L12 Mn3Sb (Pm-3m): theory against experiment

### Lattice constant a
| source | value | notes |
|---|---|---|
| DFT (r2SCAN) | 4.063 Å | calculated |
| experiment | 3.998 Å | X-ray diffraction |